Calculated properties

Formula, Symmetry, Case, Method, Remark, Volume [Å³/atom], measured
MgZnGeSb2, P-6m2, at 1 GPa, WC, -, 26, -
AlCuSSe, R3m, -1.5% biaxial strain parallel to (11-20), DFT (PBE), -, 21, -
CdI2-type iron(II) bromide, -, -, DFT (LDA), -, 22, "volume = 25.63 Å³/atom (293 K, diffraction)"
ordered In0.5Ga0.5As, Pmc2_1, -, PET-OMat-S+D3(BJ) (machine-learned potential), -, 26, -
α-tungsten trioxide, P4/nmm, -, DFT (LDA), -, 14, volume = 13.83 Å³/atom (diffraction)
ordered W0.5Mo0.5, C2/m, +0.5% uniaxial deformation along [010], EAM (force field), -, 16, -
YI (yttrium monoiodide), P-3m1, -, rVV10, -, 36, -
VWO4, Cmmm, +0.5% uniaxial deformation along [010], PET-OMat-S (machine-learned potential), doubtful: it relaxed to a cell whose proportions differ from the given one's by over 8%, 12, -